DFT results

HSE06 hybrid DFT predicts that CuBiW2O8 (P1) (-0.5% biaxial strain in the (001) plane) has a calculated bandgap energy of 2.3 eV. Measurements on unstrained CuBiW2O8 (P1) find a band gap of 1.97 eV (powder, band-edge photoluminescence).
DFT (PBEsol) predicts that trigonal Cd3Mn3Se4Te2 (No. 156) (using the Mg3Mn3Se4Te2 cell parameters) has a calculated bandgap energy of 0.0 eV.
HSE06 hybrid DFT gives tetragonal ordered Mg0.2Hg0.8S0.2Te0.8 (No. 119) ((001)-plane biaxial strain: -0.75%) a calculated bandgap energy of 0.5 eV.
r2SCAN meta-GGA predicts that orthorhombic V-Ir compound VIr3 (No. 59) has a calculated bandgap energy of 0.0 eV.
HSEsol predicts that hexagonal ZnTe (zinc telluride) (No. 181) (-0.8% [1-100] uniaxial strain) has a calculated bandgap energy of 1.3 eV. In the lab, unstrained ZnTe (F-43m) shows a band gap of 2.26 eV (bulk).
HSEsol predicts that tetragonal Y-Hf-Ru-Ir compound YHfRuIr (No. 139) has a calculated bandgap energy of 0.0 eV.
HSE06 hybrid DFT predicts that trigonal CeZrPd2Sb2 (cerium zirconium palladium antimonide) (No. 164) (remark: not the ground state) has a calculated bandgap energy of 0.0 eV.
HSE06 hybrid DFT predicts that tetragonal Al2BAs3 (No. 119) has a calculated bandgap energy of 1.6 eV.
HSE12+SOC predicts that trigonal Cs3F2Br (No. 164) ((10-10)-plane biaxial strain: -4.5%) has a calculated bandgap energy of 5.8 eV.
DD-r2SCANH predicts that cubic Cs2TiBr6 (cesium titanium bromide) (No. 225) has a calculated bandgap energy of 4.0 eV. Measurements on it find a band gap of 1.8 eV (quasi-direct).
DD-r2SCANH gives BaSrMgMoO6 (F-43m) (at 10 GPa) a calculated bandgap energy of 4.3 eV.
HSE06 hybrid DFT predicts that monoclinic PdGeS4 (No. 10) (using the PdGeSe4 cell parameters) has a calculated bandgap energy of 1.0 eV.
DFT (PBEsol) predicts that monoclinic MgCdHgCuO4 (No. 8) has a calculated bandgap energy of 0.0 eV.
WC predicts that rhombohedral AuLaO2 (gold lanthanum oxide) (No. 166) has a calculated bandgap energy of 2.5 eV.
DD-RSH-CAM predicts that cubic MgF2 (magnesium fluoride) (No. 205) has a calculated bandgap energy of 13.9 eV. Experiment gives MgF2 (P42/mnm) an optical gap of 11.8 eV (single crystal, approximate one-photon absorption edge).
HSE06 hybrid DFT predicts that monoclinic HfMo2O8 (No. 15) ((001)-plane biaxial strain: +1%) has a calculated bandgap energy of 4.3 eV.
WC gives CdTe (cadmium telluride) (shear strain of +1.5% between the [110] and [001] directions) a calculated bandgap energy of 0.5 eV. Measurements on unstrained CdTe (F-43m) find a band gap of 1.51 eV (single crystal, 300 K, optical absorption).
DD-r2SCANH gives ScAl3N4 (P3m1) (-1% biaxial strain in the (0001) plane) a calculated bandgap energy of 4.7 eV.
HSE06 hybrid DFT gives orthorhombic LiAgInCl3 (lithium silver indium chloride) (No. 44) a calculated bandgap energy of 3.5 eV.
HSE06 hybrid DFT predicts that tetragonal LiCu2SbS4 (No. 82) has a calculated bandgap energy of 1.5 eV.
r2SCAN meta-GGA gives cubic GaAsO4 (No. 216) a calculated bandgap energy of 3.7 eV.
HSE06 hybrid DFT gives trigonal Sn2Ge9Si (No. 156) a calculated bandgap energy of 0.0 eV.
HISS predicts that tetragonal Sc-Ir-Ga compound ScIrGa5 (No. 123) has a calculated bandgap energy of 0.0 eV.
HISS predicts that monoclinic ordered Zr0.5Ti0.5V5 (No. 12) has a calculated bandgap energy of 0.0 eV.